DFT results

Ti2NbVN4 [Cmmm] by r2SCAN+D3(BJ)-ATM+SOC => theoretical band gap 0.0 eV
rock-salt ScAs [Fm$\bar{3}$m, no. 225] by LDA => Poisson's ratio (Hill) 0.248, longitudinal sound speed in the polycrystalline material 5.898 km s⁻¹, polycrystalline transverse sound velocity 3.415 km s⁻¹, θ$_D$^el 420.6 K
B$_2$NP [P$\bar{4}$m2, no. 115], ε$_{biax}$ = -1% in the (001) plane by PBEsol => C13 131.9 GPa, C33 501.0 GPa, C44 247.3 GPa, energy difference ΔE with respect to the unstrained lattice 2.796 meV per atom, average in-plane stress (σ$_{xx}$ + σ$_{yy}$)/2 (tensile > 0) -5.273 GPa, Poisson's ratio (Hill) 0.162
LiMgAs [F$\bar{4}$3m, no. 216], P = 10 GPa by PBEsol (remark: doubtful) => isotropic average of the lattice thermal conductivity tensor at 300 K 28.96 W/(m·K), κ$_l$,avg (300 K, no isotope scattering) 29.38 W/(m·K)
VNbCN [R3m] by PET-OMat-S (machine-learned potential) => formation energy -0.7 eV/atom
Sc2AlN3 [I4/mmm] by r²SCAN => length of lattice vector a 3.119 Å, c-axis lattice parameter 13.01 Å, volumetric mass density 4.170 g/cm³, mean NN distance 2.087 Å
GaAl$_2$P$_2$Sb [P3m1, no. 156] by PBEsol => mean atomic volume 23 A^3/atom
InB$_3$N$_4$ [P$\bar{4}$3m, no. 215], ε$_{biax}$ = +1.5% in the (001) plane by r²SCAN => hole eff. mass (directional harmonic avg.) 0.913 m0, energy difference ΔE with respect to the unstrained lattice 5.256 meV per atom, average in-plane stress (σ$_{xx}$ + σ$_{yy}$)/2 (tensile > 0) 7.204 GPa
zinc-blende ZnS [F-43m], -1.5% uniaxial strain along [111] by PBE => mean atomic volume 20 A^3/atom [expt.: unstrained ZnS (F-43m): volume 20.51 Å³/atom (diffraction)]
Rb [Im-3m] by r²SCAN => mean atomic volume 95 A^3/atom [expt.: volume 87.10 Å³/atom (5 K, diffraction)]
Sc$_3$InB [Pm$\bar{3}$m, no. 221], same cell size and shape as Sc$_3$InN by PBEsol => mean NN distance 2.393 Å, average distance from the B site to its 6 nearest neighbors 2.210 Å
LaSnPb$_2$ [P4/mmm, no. 123] by PET-OMAD-S (machine-learned potential) => mean atomic volume 29 A^3/atom